Calculated properties

crystal & symmetry & system & theory & remark & result & experimental value \\
\hline
monoclinic ordered Hf$_{0.5}$Zr$_{0.5}$SeS & P2/m & - & hybrid DFT (HSE06) & - & calculated minimum vertical gap between the valence and conduction bands 1.36 eV; calculated band gap including spin-orbit coupling 1.03 eV & - \\
Mn3N4 & P-3m1 & - & r2SCAN+rVV10 & the magnetic order is undecided & maximum magnetic moment on an individual atom 2.68 μ_B; magnetisation μ$_{0M}$ 0.48 T; absolute DOS spin polarization at E$_F$ 7 %; magnetic energy difference ΔE = E$_{other}$ − E$_{FM}$ (lowest-energy other order) -11 meV per magnetic atom & - \\
zincblende MgTe & - & - & diffusion Monte Carlo on cohesion (with LDA's fixed nodes, against r2SCAN) & - & ΔE$_{coh}$ (DMC − DFT) 0.05 eV/atom & - \\
Ge3S5 & C2/m & - & r2SCAN+rVV10 & - & volume per atom 24.0 Å3/atom & - \\
LiVO2 & I41/amd & - & r2SCAN+U & - & enthalpy of formation -2.46 eV/atom & - \\
tetragonal Ni$_5$SnF$_{12}$ & I4$_1$md & - & hybrid DFT (HSE06) & - & average altermagnetic splitting ⟨ΔE⟩ from HSE06 0.043 eV & - \\
ScP & P63/mmc & - & r2SCAN+rVV10 & - & rigidity modulus 23 GPa; Young's modulus E 62 GPa & - \\
monoclinic SnVO$_3$F & P2$_1$ & - & r2SCAN+rVV10 & - & volume per atom 11.4 Å3/atom & - \\
triclinic In$_2$NbO$_5$ & P1 & - & DFT (r2SCAN) & - & enthalpy of formation -2.22 eV/atom & - \\
rhombohedral Rb$_2$BaTe$_2$O$_8$(0001) surface & R$\bar{3}$m & - & DFT (r2SCAN) & - & VBM depth below vacuum 5.72 eV & - \\
anti-Ruddlesden–Popper Ca$_4$As$_2$O & - & - & r2SCAN+rVV10 & - & density 3.46 g/cm³; ΔE vs. competing phases -54 meV atom⁻¹; atomization energy per atom 4.53 eV/atom & - \\
orthorhombic Bi$_2$O$_3$ & Pnma & - & r2SCAN+rVV10 & - & volume per atom 17.4 Å3/atom & Bi2O3 (P-421c): volume 16.91 Å³/atom (diffraction) \\
monoclinic ZrNbAl & Cm & nonmagnetic calculation & DFT (r2SCAN) & - & density 6.22 g/cm³; atomization energy per atom 5.60 eV/atom; total DOS at the Fermi energy 0.711 per eV per atom & - \\
orthorhombic Zr$_3$BN$_5$ & Pbam & - & DFT (r2SCAN) & - & volume per atom 11.8 Å3/atom & - \\
tetragonal ScTaO$_3$S & P4/nmm & - & r2SCAN+rVV10 & - & calculated electronic band gap 1.16 eV & - \\
tetragonal KCuMnF$_6$ & P4$_2$/mmc & - & r2SCAN+U & - & density 3.58 g/cm³; ΔE vs. competing phases 33 meV atom⁻¹ & - \\
LiMnVO4 & Pnma & - & r2SCAN+U+rVV10 & - & net magnetic moment μ 0.00 Bohr magnetons per atom & - \\
Cs2TlMnBr3Cl3 & I4/mmm & - & hybrid DFT (HSE06) & - & enthalpy of formation -1.51 eV/atom & - \\
trigonal BiNbSe$_4$ & P3 & - & r2SCAN+rVV10 & - & volume per atom 26.0 Å3/atom & - \\
tetragonal Mg$_2$SnS$_4$ & I$\bar{4}$ & - & r2SCAN+rVV10 & - & volume per atom 24.2 Å3/atom & - \\
cubic Mn$_2$NbSn & Fm$\bar{3}$m & - & DFT (r2SCAN) & - & total DOS at the Fermi energy 0.394 per eV per atom & - \\
tetragonal Th$_4$AuBi$_2$As(112) surface & P4/mmm & - & r2SCAN+rVV10 & - & vacuum work function 3.46 eV & - \\
NaFeCr4S8 & F-43m & start: HSE06 & G0W0 from HSE06 & - & bandgap from single-shot GW on top of HSE06 1.93 eV; spin-conserving E$_g$^dir (G0W0/HSE06) 2.07 eV; spin splitting of the conduction band edge (HSE06+G0W0) 1.32 eV; valence band edge spin splitting (HSE06+G0W0) 0.00 eV & - \\
rhombohedral ScNiBe$_2$ & R$\bar{3}$m & - & DFT (r2SCAN) & - & density 4.21 g/cm³; ΔE vs. competing phases 37 meV atom⁻¹; atomization energy per atom 4.39 eV/atom; total DOS at the Fermi energy 0.60 per eV per atom & - \\